PBE run on BaCaHf2O6 in Imm2 finished: energy of formation = -3.35 eV per atom
PBE+D3(BJ) run on W2Mo2S3Se5 in P3m1, (0001) biaxial strain, ε = -2% finished: hole mass (harmonic mean over directions) = 1.230 m_e, energy relative to the unstrained cell = 12.39 meV/atom, mean in-plane stress, positive in tension = -5.352 GPa
LDA run on GaSBr in Pmmn, -3.6% uniaxial strain along [010] finished: volume = 21.9 Å³ per atom
r2SCAN run on Zr3HfO8 in P4/mmm finished: energy of formation = -3.70 eV per atom
PET-MAD-S 1.6 (machine-learned potential) run on LaTaO4 in Cmc21 finished: volume = 13.6 Å³ per atom [experiment: volume 13.63 Å³/atom (diffraction)]
SevenNet-0 (machine-learned potential) run on Li2NbSe2 in P-4m2, P-4m2 site ordering, fraction of unlike pairs = 67% finished: volume = 21.6 Å³ per atom
PBE run on In6AlBN2P6 in Imm2, +2.25% uniaxial strain parallel to [010] finished: volume = 21.1 Å³ per atom
PBE+D3(BJ) run on TiMoS2Se2 in P3m1, +1.5% uniaxial strain parallel to [11-20] (remark: doubtful: the average over energy may be far from the value at the Fermi level itself, and can even change the other way) finished: density of states within about 0.4 eV of the Fermi level = 0.287 states/eV per atom
PBE run on antiperovskite Na3OI finished: calculated band gap = 1.98 eV
PBEsol run on InGa3O6 in Cm, (010) biaxial strain, ε = +2% finished: longest distance from In to its first shell of neighbours = 2.228 Å, strain normal to the (010) plane = -1.185 %
PBE run on W2CrN3 in P-6m2, in the W2MoN3 lattice finished: mean distance to the nearest neighbour = 2.166 Å, mean distance from the Cr site to its 6 nearest neighbours = 2.257 Å
PBEsol run on FeB in Pnma, -2.4% uniaxial strain parallel to [010] finished: volume = 7.7 Å³ per atom [experiment: unstrained FeB (Pnma): volume 8.23 Å³/atom (300 K, diffraction)]
PBE0@PBE run on GaAl2P3 in I-4m2, -2% biaxial strain in the (100) plane finished: calculated smallest direct gap = 3.008 eV
LDA run on NaAg3S2 in Fd-3m finished: lattice constant a = 12.03 Å, density = 6.272 g/cm³, mean distance to the nearest neighbour = 2.493 Å [experiment: a = 12.358 Å (diffraction)]
PBEsol run on YLuO3 in P3m1 finished: volume = 12.9 Å³ per atom
PBE run on LuTmIn2 in Fm-3m finished: net moment = 0.30 μB per atom
PBE run on LaZn2 in Imma, at 4 GPa finished: density of states within about 0.2 eV of the Fermi level = 0.651 states/eV per atom
PBE0 run on GaAlSb2 in P-4m2 finished: calculated smallest direct gap = 1.905 eV
MACE-MPA-0 (machine-learned potential) run on inverse spinel CdIn2O4 in Imma, (001) biaxial strain, ε = +1.5% finished: volume = 14.5 Å³ per atom [experiment: unstrained CdIn2O4 (Fd-3m): volume 13.75 Å³/atom (diffraction)]
optB88-vdW run on Na3As in Fm-3m, -1.5% uniaxial strain parallel to [110] (remark: without LO-TO splitting) finished: top optical phonon = 190 cm⁻¹
PBEsol run on AgIn in P-6m2 finished: density of states within about 0.2 eV of the Fermi level = 0.285 states/eV per atom, mean Fermi velocity = 11.22 10⁵ m/s, Drude plasma energy (mean over directions) = 7.608 eV, Drude plasma energy (in the basal plane) = 7.707 eV, Drude plasma energy (along c) = 7.407 eV, resistivity times mean free path, ρλ (mean over directions) = 11.00 10⁻¹⁶ Ω m²
PBE+D3(BJ) run on Sb2Se2Te, freestanding sheet, +0.8% in-plane biaxial strain finished: hole mass (harmonic mean over directions) = 0.473 m_e
PBE+D3(BJ) run on TiSnS3Se in P3m1 finished: lattice constant a = 3.557 Å, lattice constant c = 11.66 Å, density = 4.441 g/cm³, mean distance to the nearest neighbour = 2.516 Å
PET-OMat-S (machine-learned potential) run on LiPd4AgAl2 in R-3m finished: energy of formation = -0.67 eV per atom
PBEsol run on InAl3As4 in Cm, +2% uniaxial strain along [001], other dimensions held finished: mean distance to the nearest neighbour = 2.488 Å, shortest distance from In to its first shell of neighbours = 2.605 Å, longest distance from In to its first shell of neighbours = 2.636 Å
PBE run on Ni3CuSn2 in P-6m2 finished: energy of formation = -0.05 eV per atom
PBE run on rhombohedral KNbO3 in R3m, +2% uniaxial strain parallel to [0001] finished: lowest optical phonon at the zone centre (negative if imaginary) = 162.0 cm⁻¹, mean electronic relative permittivity = 4.971 [experiment: unstrained KNbO3 (Amm2): electronic permittivity 4.5 (single crystal, at 1060 nm, square of refractive index at 1.06 um)]
PBE run on Li6TeO6 in R-3 finished: volume = 10.2 Å³ per atom [experiment: volume 9.69 Å³/atom (diffraction)]
MEAM (force field) run on MnFe2Ni9 in P-3m1, (0001) biaxial strain, ε = +1.5% finished: energy relative to the unstrained cell = 5.135 meV/atom, mean in-plane stress, positive in tension = 4.693 GPa
MACE-MPA-0 (machine-learned potential) run on Ti3Ni3Ge2Si in P-6 (remark: without LO-TO splitting) finished: top optical phonon = 382 cm⁻¹
r²SCAN+rVV10 run on PVS2Se2 in P3m1 finished: net moment = 0.16 μB per atom
PBE run on HfZrC2 in R-3m, (0001) biaxial strain, ε = +3% finished: volume = 13.4 Å³ per atom